DFT results

optB88-vdW gives a freestanding sheet of lead(II) selenide (PbSe) (remark: doubtful) an ionisation energy of 6.58 eV.
PBE predicts that hexagonal NbZrN$_{2}$ (space group #187) has a N(E) within ~0.2 eV of E$_{F}$ of 0.380 states/eV per atom.
LDA predicts that tetragonal ordered Ba$_{0.5}$Sr$_{0.5}$TiSe$_{3}$ (space group #123) (remark: doubtful) has a N(E) within ~0.2 eV of E$_{F}$ of 0.363 states/eV per atom.
PBE predicts that cubic ordered Hf$_{0.5}$Ti$_{0.5}$ (space group #221) has a N(E) within ~0.2 eV of E$_{F}$ of 2.274 states/eV per atom, an average Fermi velocity of 2.891 10⁵ m/s and an E − E(C2) of 119.2 meV atom⁻¹.
PBEsol gives trigonal Ti$_{2}$MoCu$_{3}$ (space group #156) (at 15 GPa) an atomic volume of 12.7 Å^3/atom.
PBEsol gives HfNbN2 (space group Cm) a N(E) within ~0.4 eV of E$_{F}$ of 0.336 states/eV per atom.
PBEsol gives orthorhombic Cu$_{5}$AuSn$_{2}$ (space group #38) (+1% biaxial strain in the (010) plane, other dimensions held) a N(E) within ~0.2 eV of E$_{F}$ of 0.262 states/eV per atom.
MACE-MPA-0 (machine-learned potential) predicts that tetragonal NaSb (space group #123) (on the lattice of NaPb) has an incompressibility of 21 GPa.
PBE predicts that orthorhombic ordered Ta$_{0.5}$Nb$_{0.5}$As$_{0.5}$P$_{0.5}$ (space group #44) (+1% biaxial strain in the (001) plane) has a computed VBM–CBM gap of 0.00 eV.
mBJ gives trigonal ordered AlAs$_{0.5}$Sb$_{0.5}$ (space group #156) (-2% biaxial strain in the (0001) plane) a computed VBM–CBM gap of 1.08 eV.
PBE gives PbSi5N8 (space group R-3m) (+4.5% biaxial strain in the (0001) plane) an atomic volume of 10.4 Å^3/atom.
SevenNet-0 (machine-learned potential) gives TiMoCr2C2 (space group P4mm) a softest optical mode frequency at q = 0 (negative if unstable) of 107.2 cm⁻¹.
MACE-MPA-0+D3(BJ) (machine-learned potential) predicts that orthorhombic antimony(III) selenide (Sb$_{2}$Se$_{3}$) (space group #62) (+0.75% uniaxial strain along [010]) has an atomic volume of 27.4 Å^3/atom. As measured, unstrained Sb2Se3 (Pnma) has a volume of 26.92 Å³/atom (diffraction).
PBE predicts that rocksalt titanium mononitride has an atomic volume of 9.6 Å^3/atom. In the lab, it shows a volume of 9.51 Å³/atom (diffraction).
r²SCAN predicts that ZrSiO4 (space group I41/amd) (+1% biaxial strain in the (100) plane) has a computed direct gap E$_{g}$,dir of 5.388 eV.
HSE06@PBE gives monoclinic Pb$_{2}$SnO$_{3}$ (space group #11) a computed VBM–CBM gap of 1.04 eV.
PBEsol gives RuCu9Al2 (space group P-3m1) (at 10 GPa) an atomic volume of 11.4 Å^3/atom.
PBE gives hexagonal mercuric sulfide (HgS) (space group #186) a crystallographic density D$_{x}$ of 7.181 g cm⁻³, an average distance from each atom to its closest neighbor of 2.594 angstrom, a unit-cell edge length a of 4.238 angstrom, a unit cell dimension c of 20.76 angstrom and an average distance from the Hg site to its 4 nearest neighbors of 2.595 angstrom. Experiment gives HgS (α (red), P3121) a density of 8.17 g/cm³.
PBE gives SnC2Si9 (space group P3) (-2% biaxial strain in the (0001) plane) a m$_{e}$* of 0.32 m_0.
GFN1-xTB (tight binding) gives orthorhombic AlB$_{3}$N$_{4}$ (space group #25) (remark: doubtful: it relaxed to a cell whose proportions differ from the given one's by over 8%) a computed direct gap E$_{g}$,dir of 1.317 eV.
PET-OMat-S (machine-learned potential) predicts that tetragonal TaMoN$_{2}$ (space group #123) (remark: without LO-TO splitting) has a maximum zone-center phonon frequency (no LO-TO splitting) of 420 cm⁻¹.
r²SCAN predicts that B1 lead sulphide (+2.4% uniaxial strain along [001]) has an atomic volume of 26.9 Å^3/atom. As measured, unstrained PbS (Fm-3m) has a volume of 25.98 Å³/atom (200 K, diffraction).
PBE gives orthorhombic Ta$_{6}$Mn$_{4}$Au$_{5}$ (space group #58) a largest atomic spin magnetic moment of 3.170 μB.
PBEsol gives monoclinic K$_{2}$PbSnO$_{3}$ (space group #5) (+2% biaxial strain in the (001) plane) a computed direct gap E$_{g}$,dir of 1.217 eV.